We ran DFT-PBE on hexagonal Bi2AuAgBa2 [P-6m2] and found that its computed energy gap is 0.00 eV.

When rhombohedral Zn2AsBr(11-20) [R3m] (4.1 Å film) is calculated with hybrid DFT (HSE06), the computed energy gap is 3.29 eV.

When a (110) film of ZnMgO2 (about 8 Å thick ({100} on the underlying cubic axes)) is calculated with HSE06@PBE, the computed energy gap is 3.00 eV.

Measurements on C (P63/mmc) find a band gap of 0.0 eV (film, 1 layer, electrical transport in field-effect transistors). When a sheet of graphite (C) [P63/mmc] (2 layers) is calculated with HSE03, the computed energy gap is 0.00 eV.

In the lab, InNb3 (Pm-3n) shows a band gap of 0 eV (a metal, no gap). We ran WC on cubic InNb3 [Pm-3n] and found that its computed energy gap is 0.00 eV.

We ran DFT-PBE on monoclinic MgCaO4 [P21/c] and found that its computed energy gap is 3.57 eV.

As measured, MgO (Fm-3m) has a band gap of 7.7 eV (direct, optical). We ran hybrid DFT (HSE06) on cubic MgO [Fm-3m] and found that its computed energy gap is 6.59 eV.

Experimentally, Si3N4 (amorphous) has a band gap of 5.0 eV (298 K). When β-Si3N4 is calculated with hybrid DFT (HSE06), the computed energy gap is 5.78 eV.

When monoclinic AlScYN3 [C2/c] is calculated with hybrid DFT (HSE06), the computed energy gap is 1.65 eV.

We ran DFT-PBE on monoclinic SnCuAg2(010) [P21/m] (7.0 Å film) and found that its computed energy gap is 0.00 eV.

In experiments on Bi2SeTe2 (R-3m), the band gap is 0.3 eV (n-type). We ran DFT (LDA) on a sheet of tetradymite-type Bi2SeTe2 [R-3m] (1 layer) and found that its computed energy gap is 0.79 eV.

Measurements on GeO2 (P3221) find a band gap of 6.6 eV (hexagonal, quartz type). We ran PBE0@PBE on quartz-type GeO2 and found that its computed energy gap is 6.07 eV.

Experiment gives bulk MgSiN2 (Pna21) a band gap of 5.6 eV (X-ray emission and absorption). We ran HSE06@PBE on the (110) surface of chalcopyrite MgSiN2 [I-42d] (6.5 Å film) and found that its computed energy gap is 3.58 eV.

We ran HSE06@PBE on monoclinic AlGaInP3 [Cm] and found that its computed energy gap is 2.21 eV.

We ran DFT (r2SCAN) on a sheet of monoclinic TaBiS4 [Cm] (2 layers) and found that its computed energy gap is 0.00 eV.

We ran HSE06@PBE on tetragonal BaO2(001) [I4/mmm] (6.9 Å film) and found that its computed energy gap is 4.23 eV.

When rhombohedral KO3Br(11-20) [R3m] (14.8 Å film) is calculated with r2SCAN+D3(BJ)-ATM, the computed energy gap is 4.38 eV.

We ran DFT-PBEsol on tetragonal Ni2CeAs2(100) [I4/mmm] (8.0 Å film) and found that its computed energy gap is 0.00 eV.

We ran DFT-PBEsol on orthorhombic Al6NiCoRu4(010) [Cmmm] (12.4 Å film) and found that its computed energy gap is 0.00 eV.

When orthorhombic PdK2O2(010) [Immm] (5.3 Å film) is calculated with DFT-PBEsol (remark: doubtful: the gap is so narrow that the bands may be crossed or inverted), the computed energy gap is 0.05 eV.

We ran hybrid DFT (HSE06) on hexagonal ZnMgSe2(10-10) [P63mc] (10.8 Å film) and found that its computed energy gap is 2.70 eV.

When a (10-10) film of Sn2CuAu (about 8 Å thick, with Ag for the outermost Sn) is calculated with DFT-PBE, the computed energy gap is 0.00 eV.

When rock-salt LiH(110) (12.6 Å film) is calculated with HSE03, the computed energy gap is 3.72 eV.

When monoclinic Si2GeO6 [C2] is calculated with HSE06@PBE, the computed energy gap is 6.48 eV.

We ran DFT-PBEsol on trigonal Ta2CN [P3m1] and found that its computed energy gap is 0.00 eV.

We ran DFT (r2SCAN) on rhombohedral NbTaLi2O6 [R3] and found that its computed energy gap is 3.94 eV.

We ran DFT (r2SCAN) on the (100) surface of Ga3NSb2 [I-4m2] (7.8 Å film) and found that its computed energy gap is 0.00 eV.

Experiment gives Bi2Te3 (R-3m) a band gap of 0.1 eV (film, 2 layers, Scanning tunnelling spectroscopy). We ran DFT (r2SCAN) on a sheet of rhombohedral Bi2Te3 [R-3m] (1 layer) and found that its computed energy gap is 1.37 eV.

When a sheet of monoclinic SnGeSSe [P21/m] (1 layer) is calculated with PBE0@PBE, the computed energy gap is 1.99 eV.

When trigonal HgMg3STe3(11-20) [P3m1] (8.9 Å film) is calculated with HSE06@PBE, the computed energy gap is 2.44 eV.

We ran revPBE on rhombohedral NbTi3CN3(11-20) [R3m] (7.6 Å film) and found that its computed energy gap is 0.00 eV.

We ran DFT-PBEsol on monoclinic Mg5Se2Te3(100) [C2/m] (13.7 Å film) and found that its computed energy gap is 1.15 eV.